Computed values

Al₂PSb in R3m
functional: PBEsol
lowest optical-branch frequency at the BZ center (negative for an imaginary mode): 70.17 1/cm

LiAg₅Ge₂ in Pm, keeping the LiAg₅Sn₂ lattice
functional: PBE
N(E) within ~0.2 eV of EF: 0.283 states/eV per atom

Pt2Si in I4/mmm
functional: r2SCAN
lowest optical-branch frequency at the BZ center (negative for an imaginary mode): 136.5 1/cm

Fe₂Rh₂In₂Pb₃ in Fmmm
functional: PBE
lattice parameter a: 5.632 angstrom
lattice constant b: 9.564 angstrom
length of lattice vector c: 27.52 angstrom

BaCaMn₂O₆ in Fm3̄m
functional: PET-OMat-S (machine-learned potential)
remark: not the ground state
volume: 12.0 Å^3/atom

CuRhAl in Pmmm
functional: r2SCAN
N(E) within ~0.2 eV of EF: 0.364 states/eV per atom
⟨vF⟩: 7.404 10⁵ m/s

NbZr₃O₈ in I4/mmm
functional: MACE-MPA-0 (machine-learned potential)
enthalpy of formation: -3.20 eV per atom

chromium oxide bromide, 2D sheet, +1.5% in-plane biaxial strain
functional: PBEsol
reciprocal of the direction-averaged inverse hole effective mass: 0.544 mₑ
largest atomic spin magnetic moment: 2.425 Bohr magnetons
energy relative to the unstrained structure: 5.129 meV atom⁻¹
average in-plane stress (tensile positive): 2.579 N/m

KBiZr₂O₆ in Pmm2, +3.6% uniaxial deformation along [010]
functional: PBE
first-shell Zr bond distance (max.): 2.313 angstrom
average transverse strain: -1.069 %

CoAgCuPd in P3m1, +0.8% biaxial strain in the (0001) plane
functional: PBEsol
magnetic moment per atom: 0.49 Bohr magnetons per atom

NbCr₄C₅ in R3̄m
functional: PBEsol
calculated band gap Eg: 0.00 eV

TlCu4S3 in P4/mmm
functional: PBE
enthalpy of formation: -0.26 eV per atom

Cs₂SrV₄O₁₂ in P4/mmm
functional: GLLB-SC
calculated lowest direct band-gap energy E_dir: 4.356 eV

VPt₂S₆ in C2/m
functional: PBE+D3(BJ)
volume: 17.4 Å^3/atom

niobium diarsenide in C2/m, +0.5% uniaxial deformation along [100]
functional: PET-OMat-S+D3(BJ) (machine-learned potential)
volume: 17.8 Å^3/atom
observed: unstrained NbAs2 (C2/m): volume 18.01 Å³/atom (295 K, diffraction)

BaBiO₂Cl in Cmcm, (001)-plane biaxial strain: -1%
functional: PET-OMat-S (machine-learned potential)
volume: 22.8 Å^3/atom

ZnIn₂PbO₆ in P6̄m2
functional: PBE
volume: 13.7 Å^3/atom

Cd2SSe in R-3m
functional: PBE
B0: 66 GPa

Ca₃NbCAs₂ in P6̄m2
functional: PBE
N(E) within ~0.2 eV of EF: 0.601 states/eV per atom

MgPb₅Se₃Te₃ in P3m1
functional: PBE+D3(BJ)
effective mass of electrons: 0.35 mₑ

Ba2TiOF6 in Cc
functional: PBEsol
remark: doubtful
effective mass of electrons: 5.95 mₑ

Sr₂SnZrO₆ in I4/m
functional: PBEsol
static relative permittivity: 25.9

lithium zinc thiophosphate in I4̄, (001)-plane biaxial strain: -4.5%
functional: PBEsol
volume: 20.1 Å^3/atom
observed: unstrained LiZnPS4 (I-4): volume 20.96 Å³/atom (diffraction)

In3Al4P5As2 in Cm, +3.6% shear strain between [001] and [010]
functional: optB88-vdW
calculated lowest direct band-gap energy E_dir: 1.045 eV